Simulation summary

MACE-MPA-0 (machine-learned potential) gives ZrWSi₂ [Pmc2₁, #26] a ΔE_f of -0.4 eV per atom.
LDA gives Ga₃ScCu₄O₈ [P3̄m1, #164] a ΔE_f of -1.8 eV per atom.
PW91 gives AgRu₂Rh [P3m1, #156] (in the RhCo₂Ag lattice) a calculated band gap E_g of 0.0 eV.
GFN1-xTB (tight binding) gives Co3NiSi8 [Cmmm] (+1.6% biaxial strain in the (001) plane, other dimensions held) an elastic strain energy of 6.943 meV atom⁻¹ and an average in-plane stress (tensile positive) of 4.585 GPa.
GW (G₀W₀@PBE) predicts that BiSc₃O₆ [R3, #146] has a calculated lowest direct bandgap of 4.111 eV.
SevenNet-0 (machine-learned potential) gives Hg₃SSeTe [P3m1, #156] (in the Cd₃SSeTe lattice) a Hill shear modulus of 7.31 GPa, a modulus of elasticity (Hill average) of 20.80 GPa, an elastic stiffness constant C11 of 55.76 GPa, an elastic stiffness constant C12 of 38.22 GPa, an elastic stiffness constant C13 of 37.91 GPa and an elastic stiffness constant C33 of 67.44 GPa.
LDA gives Fe₃MnGe₈ [C222, #21] (+2% axial strain along [010] at fixed cross-section) an average nearest-neighbour interatomic distance of 2.477 Å, a shortest center-to-vertex distance in the Ge coordination polyhedron of 2.488 Å and a longest Ge bond length in the first coordination shell of 3.128 Å.
MACE-MPA-0 (machine-learned potential) gives Ge₃N₄ [I4̄3d, #220] a cell volume per atom of 12 Å³ per atom.
MACE-MPA-0 (machine-learned potential) predicts that Ga₃In₂P₂As₃ [Cm, #8] (biaxially strained by +1.5% in the (010) plane) has an elastic strain energy of 4.281 meV atom⁻¹ and an average in-plane stress (tensile positive) of 1.817 GPa.
r2SCAN predicts that NiMnCsF₅ [C2/c, #15] has a maximum site-projected spin moment of 4.590 μB.
r2SCAN predicts that Zr₂Si₃C₃Sn₂ [P3m1, #156] (4 GPa) has a cell volume per atom of 16 Å³ per atom.
PBE gives AlBP₂ [P4̄m2, #115] a cell volume per atom of 16 Å³ per atom.
PBE gives AlInPSb [Pmm2, #25] (biaxially strained by +2% in the (001) plane) a longest Sb bond length in the first coordination shell of 2.802 Å and a relative change in the (001) interplanar spacing of -2.070 %.
Experimentally, unstrained Ga2O3 (α, corundum, R-3c) has a band gap of 5.1 eV. HSE06@PBE gives α-Ga₂O₃ [R3̄c, #167] (biaxially strained by +0.5% in the (0001) plane) a calculated band gap E_g of 3.9 eV.
PBE predicts that InSc₄N₅ [R3̄m, #166] (biaxially strained by -0.8% in the (0001) plane) has an elastic strain energy of 2.267 meV atom⁻¹ and an average in-plane stress (tensile positive) of -3.681 GPa.
In the lab, Mn2LaGe2 (I4/mmm) shows a saturation moment per atom of 0.62 μB (single crystal, 0 K, magnetization). revPBE predicts that Mn₂LaGe₂ [I4/mmm, #139] (ferromagnetic) has a magnetic moment of 0.8 μB per atom.
r2SCAN predicts that CuCo [P3m1, #156] (biaxially strained by +1% in the (0001) plane) has a calculated band gap E_g of 0.0 eV.
r2SCAN gives Al2O3 [P-4m2] a frequency of the lowest Γ-point optical mode (negative values denote imaginary frequencies) of -273.7 1/cm.
Experiment gives ZrSiTe (P4/nmm) a volume of 21.66 Å³/atom (295 K, diffraction). r²SCAN+rVV10 predicts that ZrSiTe [P4/nmm, #129] (remark: doubtful: it relaxed to a cell whose proportions differ from the given one's by over 8%) has a cell volume per atom of 22 Å³ per atom.
WC gives Zn₂MgSe₃ [Imm2, #44] (+3% uniaxial strain parallel to [001]) an electron band mass of 0.12 m_0.
PBE predicts that Nb₃Ta₂N₅ [Cm, #8] (biaxially strained by +2% in the (001) plane) has a length of lattice vector a of 12.89 Å, a b-axis lattice constant of 3.017 Å, a lattice parameter c of 5.813 Å, a volumetric mass density of 10.49 g/cc, an average nearest-neighbour interatomic distance of 2.218 Å and a shortest center-to-vertex distance in the Nb coordination polyhedron of 2.216 Å.
PBE+D3 predicts that CsCl-type HgLa has a K_0 of 57 GPa.
r2SCAN predicts that PbBa₃S₄ [Pm3̄m, #221] has a hole effective mass (harmonic mean over directions) of 0.277 m_0.
PET-MAD-S 1.6 (machine-learned potential) gives InAl5As6 [Pmm2] a K_0 of 65 GPa.
PET-OMat-S (machine-learned potential) gives Al₃Ga₃N₄As₂ [Cm, #8] a ΔE_f of -0.5 eV per atom.
MACE-MPA-0 (machine-learned potential) gives Ti₂LaKO₆ [Amm2, #38] (+3% uniaxial strain parallel to [100]) a cell volume per atom of 12 Å³ per atom.
PBE gives Ge₃SiO₈ [Cmmm, #65] a ΔE_f of -1.8 eV per atom.
PBEsol predicts that AgSb [P6₃/mmc, #194] has a cell volume per atom of 23 Å³ per atom.
MACE-MPA-0 (machine-learned potential) predicts that RuB2 [Pmmn] (+1% uniaxial strain along [001]) (remark: without LO-TO splitting) has a top zone-centre optical mode of 699 1/cm.
r2SCAN predicts that GeSi5 [Cm] has a cell volume per atom of 22 Å³ per atom.
As measured, NiCO3 (R-3c) has an ordered moment of 1.9 μB (for Ni, at 4.5 K, by neutron diffraction, on a powder). revTPSS predicts that NiCO₃ [R3̄c, #167] (+2% uniaxial strain parallel to [112̄0]) has a maximum site-projected spin moment of 1.608 μB.
HSE06@PBE gives a nanosheet of Pb₃CdO₄ (in-plane ε_xx = ε_yy = +0.8%) an electron affinity (EA) of 2.5 eV.